Simulation summary

When beta-krypton(II) fluoride (pressurized to 8 GPa) is calculated with r2SCAN+D3(BJ), the volume per atom is 15.7 A^3/atom. We ran DFT (PBEsol) on RbCrVCl6 [P-31c] (+0.5% biaxial strain in the (0001) plane) and found that its volume per atom is 27.3 A^3/atom. When LiCdI<sub>3</sub> [C2/m] (ε_[100] = +1.6%, uniaxial) is calculated with rev-vdW-DF2, the volume per atom is 37.6 A^3/atom. When Hf<sub>4</sub>NbN<sub>4</sub> [I4/m] is calculated with DFT (r2SCAN), the volume per atom is 12.6 A^3/atom. We ran DFT (PBEsol) on pilsenite (Bi4Te3) [R-3m] and found that its volume per atom is 33.7 A^3/atom. As measured, Bi4Te3 (R-3m) has a volume of 34.22 Å³/atom (diffraction). We ran DFT (PBEsol) on Fe<sub>4</sub>Pt<sub>5</sub>Ni [P4/mmm] (pressurized to 1.5 GPa) and found that its volume per atom is 13.2 A^3/atom. When ordered In<sub>0.75</sub>Ga<sub>0.25</sub>Te<sub>0.5</sub>Se<sub>0.5</sub> [R3m] ((0001) biaxial strain, ε = -1.2%) is calculated with HSE06+D3, the volume per atom is 31.4 A^3/atom. We ran r2SCAN+rVV10 on C<sub>6</sub>HBr<sub>2</sub>N<sub>3</sub>O<sub>6</sub> [C2] (pressurized to 1.5 GPa) and found that its volume per atom is 12.6 A^3/atom. Experiment gives C6HBr2N3O6 (C2) at ambient pressure a volume of 14.61 Å³/atom (296 K, diffraction). We ran DFT (PBEsol) on FePt<sub>2</sub>Ni<sub>3</sub> [Pmmm] (pressurized to 4 GPa) and found that its volume per atom is 12.0 A^3/atom. When W<sub>2</sub>ZrS<sub>2</sub>Se<sub>4</sub> [P3m1] is calculated with GFN1-xTB (tight binding) (remark: doubtful: it relaxed to a cell whose proportions differ from the given one's by over 8%), the volume per atom is 20.2 A^3/atom. We ran DFT (PBEsol) on RbKAs6 [I422] and found that its volume per atom is 32.7 A^3/atom. When LiMnIrO6 [P-31c] is calculated with DFT (r2SCAN) (remark: doubtful), the volume per atom is 10.6 A^3/atom.